Computed values

PtCu (P-6m2); SCAN; energy of formation -0.21 eV/atom
Pd2GeSi (Pmn21), +3% uniaxial strain along [010]; PET-OMAD-S (machine-learned potential); volume 15.2 Å³/atom
TiSe2, 2D sheet, +3% in-plane biaxial strain; PET-MAD-S 1.6 (machine-learned potential); lowest optical phonon at the zone centre (negative if imaginary) 22.72 cm⁻¹
Heusler Ni2MnSn (Fm-3m); WC; density of states within about 0.2 eV of the Fermi level 0.628 states/eV per atom; mean Fermi velocity 4.587 10⁵ m/s; spin polarisation near the Fermi level -26.45 %; largest spin moment on one atom 3.503 μB
BaPbSn2S6 (P4/mmm); PBEsol; volume 24.7 Å³/atom
BiIn2SbTe6, 2D sheet, uniaxially strained by +1% along a shortest lattice vector; PBE; transverse strain in the plane -0.472 %
Ti2MnRu (P4/mmm); PBE; energy of formation -0.52 eV/atom
AlMn (Pm-3m); PBEsol; volume 12.4 Å³/atom
gamma′-Fe3NiN, pressurized to 6 GPa; PBEsol; volume 9.8 Å³/atom
ordered InSe0.75S0.25 (P3m1); SevenNet-l3i5+D3(BJ) (machine-learned potential); bulk modulus 30 GPa
BaAgAs (P63/mmc); r²SCAN; volume 27.8 Å³/atom; vs experiment: volume = 27.32 Å³/atom (diffraction)
WMo2VTe8 (Pm), +1% (001) biaxial strain, out-of-plane dimension fixed; PBE; density of states within about 0.4 eV of the Fermi level 0.372 states/eV per atom
cadmoselite (CdSe), pressurized to 2 GPa; r²SCAN; hole mass (harmonic mean over directions) 0.283 m_e; vs experiment: CdSe (P63mc) at ambient pressure: hole mass = 0.6 m_e
Nb3V3S8 (Pm), ε_biax = -1.2% in the (100) plane; PBEsol; lattice constant a 9.302 Å; lattice constant b 3.236 Å; lattice constant c 9.168 Å; density 4.747 g/cm³; mean distance to the nearest neighbour 2.373 Å; shortest distance from S to its first shell of neighbours 2.340 Å
Na2CaZnF6 (P4/mmm); PET-MAD-S 1.6 (machine-learned potential); energy of formation -3.09 eV/atom
Ga3As2Sb (Imm2); MACE-MPA-0+D3(BJ) (machine-learned potential); lowest optical phonon at the zone centre (negative if imaginary) 61.27 cm⁻¹